Compound; Symmetry; System; Theory; Remark; Result; measured
RbLi2YF6; Pmn21; -; r²SCAN; -; net spin moment 0.00 Bohr magnetons per atom; -
1T'''-MoS2; P31m; -; HSE; -; calculated smallest valence-to-conduction band separation at the same k-point 1.00 eV; -
Na3NiSbO5; C2/m; -; r²SCAN; -; "ρ_calc 4.89 g/cm^3; energy relative to competing phases 17 meV atom⁻¹; atomisation energy per atom 4.17 eV/atom"; -
LuNi2O4; I41/a; -; r²SCAN; -; net spin moment 0.14 Bohr magnetons per atom; -
Cs2Fe2O3Se; R32; transition: Néel; r²SCAN linear response, mean field; -; linear-response MFA antiferromagnetic transition temperature T_N 1773 K; -
ordered BiOI0.5Br0.5; P4mm; -; r²SCAN+rVV10; -; "ρ_calc 7.99 g/cm^3; energy relative to competing phases 4 meV atom⁻¹; atomisation energy per atom 3.48 eV/atom"; -
Pt2B; Pc; no spin; r²SCAN; -; formation enthalpy -0.26 eV/atom; -
Na2PdPtH6; Fm-3m; -; HSE; -; formation enthalpy -0.35 eV/atom; -
HoNi2Ge2; I4/mmm; compare: elements; DFT-LDA; 4f levels left out; "volume V calculated within the local density approximation (LDA) 14.97 Å^3/atom; E_form calculated within the LDA -0.765 eV/atom"; -
MnF3; C2/c; -; HSE; -; mean atomic volume 13.6 Å^3/atom; volume 12.55 Å³/atom (diffraction)
CaLuRh3Si; R-3m; -; r²SCAN; -; "ρ_calc 9.09 g/cm^3; energy relative to competing phases 2 meV atom⁻¹; atomisation energy per atom 5.45 eV/atom; density of states at the Fermi energy 0.47 per eV per atom"; -
Sr5Cu2F12; I4/mmm; -; r²SCAN+rVV10; -; formation enthalpy -3.63 eV/atom; -
MnSc2CrO7; C2/m; -; r²SCAN+U; -; net spin moment 0.45 Bohr magnetons per atom; -
Cs2NaBiI6; Fm-3m; -; GGA-PBE; -; mean atomic volume 49.1 Å^3/atom; -
Cs4Si5; Cm; treated as non-magnetic; r²SCAN; -; "ρ_calc 2.94 g/cm^3; atomisation energy per atom 2.97 eV/atom"; -
CaNb3O6; P-62m; -; r²SCAN; -; calculated band gap E_g 0.00 eV; -
ScNbH4; P4/mmm; -; r²SCAN; -; formation enthalpy -0.51 eV/atom; -
AgI; P63mc; -; r²SCAN+rVV10; -; mean atomic volume 31.8 Å^3/atom; AgI (P6mm): volume 34.45 Å³/atom (diffraction)
CsPO3; C2221; -; DD-r²SCANH with spin-orbit coupling; -; difference between the lowest direct and fundamental band gaps (E_dir − E_g) in DD-r2SCANH 0.19 eV; -
VFe6Ge6; P6/mmm; -; GGA-PBE; -; net spin moment 0.00 Bohr magnetons per atom; -
In2SiBr6; Fm-3m; -; optB86b-vdW; -; "ρ_calc 4.78 g/cm^3; energy relative to competing phases 70 meV atom⁻¹"; -
NaSrP; P63/mmc; -; GGA-PBEsol; -; mean atomic volume 24.5 Å^3/atom; -
NiCoFe2Se8; P-1; double counting: fixed, kelvin: 600; PBEsol+DMFT at 600 K with a fixed double counting, paramagnetic; -; "paramagnetic DMFT band gap 0.0 eV; DMFT mass enhancement 1.9; coefficient of the T-linear electronic heat capacity per formula unit in DMFT 42.5 mJ/(mol K²); largest long-lived local moment along one axis in paramagnetic DMFT 0.7 μ_B; largest instantaneous local magnetic moment along one axis from DMFT 1.62 μ_B"; -
CaIrO4; P21/c; -; a test of r²SCAN's magnetic order (no splitting calculated); -; average altermagnetic splitting ⟨ΔE⟩ from HSE06 0.000 eV; -
FeNbO4; F-43m; -; GGA-PBE; -; calculated smallest valence-to-conduction band separation at the same k-point 1.80 eV; FeNbO4 (alloy, Pbcn): band gap 2.08 eV (photoelectrochemical spectral response)
Pb2ZnWO6; R3; -; r²SCANh; -; "calculated smallest valence-to-conduction band separation at the same k-point 3.96 eV; ρ_calc 9.73 g/cm^3; energy relative to competing phases 44 meV atom⁻¹"; -
AgAuSe3; C2/c; -; r²SCAN+rVV10; -; formation enthalpy 0.08 eV/atom; -
Sr(N3)2; I41/amd; -; r²SCAN; -; mean atomic volume 15.6 Å^3/atom; -
MgCr3VS8; R3m; -; r²SCAN; -; "ρ_calc 3.31 g/cm^3; energy relative to competing phases 42 meV atom⁻¹; atomisation energy per atom 4.19 eV/atom"; -
AuI; P42/ncm; -; r²SCAN+rVV10; -; "ρ_calc 8.43 g/cm^3; energy relative to competing phases 4 meV atom⁻¹; atomisation energy per atom 2.66 eV/atom"; density 8.25 g/cm³ (293 K, pycnometry), cohesive energy 501 kJ/mol (heats of formation)
ordered FeGa0.75Al0.25O3; Pm; -; r²SCAN+U; -; mean atomic volume 10.6 Å^3/atom; -
T′-La2CuO4; -; -; r²SCAN+rVV10; -; "highest magnetic moment on any atom 0.48 μ_B; μ_0M 0.00 T; ferromagnetic stabilization energy relative to the lowest competing magnetic order -41 meV per magnetic atom"; La2CuO4 (Cmce): ordered moment 0.6 μB (for Cu, neutron diffraction)